{"compound": "C9H7NO4Zn", "space_group": "C2/c, No. 15", "method": "r2SCAN+rVV10", "V/N [A^3/atom]": 8.9, "measured": "volume = 9.34 Å³/atom (293 K, diffraction)"}
{"compound": "MgGa14Sn", "space_group": "Amm2", "method": "r²SCAN", "V/N [A^3/atom]": 19.3}
{"compound": "HfRu5Ti4", "space_group": "P4/mmm, No. 123", "method": "r²SCAN", "V/N [A^3/atom]": 14.9}
{"compound": "AlRuY4", "space_group": "C2/c, No. 15", "method": "r²SCAN", "V/N [A^3/atom]": 27.0}